CuO$_2$Sn in P4mm, free-standing 2D crystal, 2-layer by PBE+D3(BJ) => cleaving energy 0.43 J m-2
YInO3 in R32, N substituting for O (site 1 of 2), 1 in 18 by GGA-PBE => total magnetization of the cell 1 Bohr magnetons, highest spin moment of any atom 0.650 Bohr magnetons
Al$_{12}$W in Im-3, (001) slab, 7.5 Å slab by GGA-PBEsol => surface energy σ 1.31 J m-2
WGe2 in I4/mmm, (001) surface, 4.1 Å film by GGA-PBE (remark: doubtful: it includes the strain energy of another functional's geometry) => surface energy σ 1.37 J m-2
C$_4$CaCd$_3$O$_{12}$ in P-1 by mBJ => directionally averaged hole effective mass (harmonic mean) 3.040 m₀
NaLiSi4N6 in Cm by PET-OMat-S (machine-learned potential) => polycrystalline transverse sound velocity 6.276 km/s, θ$_D$^el 946.4 K
Cd$_3$S$_3$TeZn in R3m by GGA-PBEsol => directionally averaged hole effective mass (harmonic mean) 0.240 m₀, Hill shear modulus 18.29 GPa, Young's modulus (Voigt–Reuss–Hill average) 49.67 GPa, max. Γ phonon freq. (computed cell) 275.1 cm⁻¹, ΔE$_{mix}$ vs. P-43m Cd$_3$ZnTe$_4$ and P-43m Cd$_3$ZnS$_4$ 33.63 meV per atom, ν$_H$ 0.358
C$_2$HfSi in P3m1, (11-20) slab, 5.0 Å slab by PW91 => electron affinity χ 3.21 eV
WN (tungsten mononitride), (10-10)-oriented film, ~8 Å thick, outermost W replaced by In by GGA-PBEsol => average DOS within approximately ±0.2 eV of the Fermi level 0.423 states/eV per atom
Ge$_3$N$_8$Si$_3$ in C2 by r²SCAN => mean high-frequency relative permittivity 4.833
cubic STO by GW (G0W0 from PBE) => calculated band-gap energy 3.27 eV [experiment: band gap 3.2 eV (powder, photoelectrochemical photocurrent spectrum)]
PdSbTe in P2$_1$3 by PET-OMat-S (machine-learned potential) => ΔH$_f$ -0.38 eV/atom